First-principles data

AM05 run on orthorhombic Ca2CdSb2 (Pnma, no. 62), (001) face, 8.7 Å film finished: IP = 2.89 eV
r2SCAN run on orthorhombic MoPO4 (Cmcm, no. 63), Mo_i^0 center, 48-atom cell (remark: not the ground state; doubtful) finished: maximum displacement of a host atom from its unrelaxed position = 0.476 Å
HISS run on RbMgRhCl6 (P312), (11-20) surface, 6.2 Å film finished: electron affinity = 5.27 eV
HSE06 run on tetragonal Fe2Al (I41/amd, no. 141), (110) face, 6.3 Å film finished: computed band gap = 0.00 eV
TM run on YbCoIn5 (P4/mmm), neutral In vacancy (12-fold site), 28-atom cell, from the pure elements (remark: doubtful: it includes the strain energy of another functional's geometry) finished: E_f = 1.69 eV
HSE06 run on Zr2CoS4 (Cm) finished: DOS near EF (about ±0.2 eV) = 0.151 states/eV per atom, spin polarisation in the vicinity of the Fermi level = -66.70 %, largest atomic spin magnetic moment = 1.546 μB
PBEsol+D3(BJ) run on monoclinic Ga4SiO8 (C2/m, no. 12), (110) face, 8.5 Å film finished: IP = 7.32 eV
LDA run on orthorhombic HfZrSe10 (Amm2, no. 38) finished: formation energy referenced to the Cmcm phases of ZrSe5 and HfSe5 = 0.056 meV per atom
PET-OMat-S (machine-learned potential) run on CoPtNi6 (P4/mmm), neutral Pt-on-Co antisite, 32-atom cell, from the pure elements finished: E_f = -0.26 eV
r2SCAN run on cadmoselite (CdSe), Sn_Se center, 1 in 18 finished: total spin magnetic moment of the cell = 2 μB, largest atomic spin magnetic moment = 0.487 μB
HISS run on orthorhombic CuBSSe (I212121, no. 24), P_S center, 1 in 8 finished: computed largest Eg near the Fermi energy = 1.528 eV, computed energy of the lowest unoccupied state relative to the highest occupied state = 1.129 eV, total spin magnetic moment of the cell = 1 μB, largest atomic spin magnetic moment = 0.221 μB
optPBE-vdW run on tetragonal Rh2AgGa2 (P4/mbm, no. 127) (remark: doubtful: it includes the strain energy of another functional's geometry) finished: formation energy per atom = -0.41 eV atom⁻¹
PBEsol run on FeCo2B, slab cut parallel to the (010) plane, about 10 Å thick finished: magnetization M = 1.17 μ_B/atom
PET-OMat-S (machine-learned potential) run on tetragonal In2PSb (I-42d, no. 122) finished: c44 = 34.12 GPa, VRH Poisson's ratio = 0.274, HV (empirical estimate) = 3.704 GPa, longitudinal sound speed in the polycrystalline material = 3.925 km/s, S-wave velocity of the polycrystalline material = 2.191 km/s, ΘD (elastic) = 231.0 K
r²SCAN-L run on trigonal VSiC2 (P3m1, no. 156) finished: DOS near EF (about ±0.4 eV) = 0.386 states/eV per atom
MACE-MPA-0 (machine-learned potential) run on tetragonal Rb4AlIn5 (I4mm, no. 107) finished: ΘD (elastic) = 125.3 K
r2SCAN run on tetragonal SrGaSi (I41md, no. 109), V_Sr^0 center, 30-atom cell finished: DOS near EF (about ±0.4 eV) = 0.335 states/eV per atom
r²SCAN+D3(BJ) run on triclinic Li5CuO4 (P-1, no. 2) (remark: doubtful) finished: effective mass of electrons = 1.40 m0
PBEsol run on tetragonal KGaTe2 (I-42d, no. 122) finished: V/N = 35.2 Å³/atom
r2SCAN run on monoclinic BaPdIn (C2/m, no. 12), (001) face, 11.4 Å film finished: avg. NN distance rNN = 2.801 Å, z_max − z_min of the slab's atomic positions = 9.555 Å, shortest interatomic distance = 2.702 Å
r²SCAN+rVV10 run on Ni5GeS2 (I4/mmm), neutral Ni-on-Ge antisite, 32-atom cell, from the pure elements (remark: doubtful: the cells may be in different spin or electronic states, so their differences needn't come from the stated change) finished: E_f = 1.51 eV
HSE06 run on tetragonal Au14ZnIn (P4/mmm, no. 123), B_i^0 center, 32-atom cell finished: DOS near EF (about ±0.4 eV) = 0.245 states/eV per atom
HSE06 run on rhombohedral KLuO2 (R-3m, no. 166), (11-20) face, 6.7 Å film finished: avg. NN distance rNN = 2.265 Å, z_max − z_min of the slab's atomic positions = 5.619 Å, shortest interatomic distance = 2.065 Å
PBEsol run on Ti3V3C5N (P4/mmm), P substituting for C (site 3 of 3), 1 in 20 finished: DOS near EF (about ±0.4 eV) = 0.470 states/eV per atom, spin polarisation in the vicinity of the Fermi level = 1.39 %, total spin magnetic moment of the cell = 0.521 μB, largest atomic spin magnetic moment = 0.111 μB
r2SCAN run on rhombohedral TlIO3 (R3m, no. 160), I_Tl^0 center, 45-atom cell, from the pure elements finished: E_f = 3.49 eV
r2SCAN run on tetragonal BaTaRuAs2 (I-4m2, no. 119), Al_As center, 1 in 10 finished: substitution energy E_sub = 1.84 eV
PBEsol run on orthorhombic Sr2MgSb2 (Cmc21, no. 36) finished: harmonic mean of the directional hole effective masses = 0.400 m0, G_Hill = 19.66 GPa, E_VRH = 49.26 GPa, VRH Poisson's ratio = 0.253, longitudinal sound speed in the polycrystalline material = 3.651 km/s
HSE03 run on monoclinic Cd4Hg4S5Te3 (Pm, no. 6) finished: computed energy of the lowest unoccupied state relative to the highest occupied state = 0.000 eV
HSE06 run on tetragonal SrTiO3 (I4/mcm), Te substituting for Ti, 1 in 8 finished: computed largest Eg near the Fermi energy = 1.328 eV, computed energy of the lowest unoccupied state relative to the highest occupied state = 1.052 eV [measured: undoped SrTiO3 (perovskite, I4/mcm): band gap = 3.26 eV (single crystal, 3 K, optical absorption)]
r2SCAN run on La2CuO4 (Cmce), Sr substituting for La, 1 in 8 (remark: doubtful: a missing or small moment may come from starting with too little spin, or none) finished: DOS near EF (about ±0.4 eV) = 0.150 states/eV per atom
PET-OMat-S (machine-learned potential) run on tetragonal Ni4Cu5 (I4/mmm, no. 139) (remark: without LO-TO splitting) finished: highest-frequency Γ mode without LO–TO splitting = 256 cm^-1
rev-vdW-DF2 run on hexagonal BaGa5 (P6/mmm, no. 191) finished: computed band gap = 0.00 eV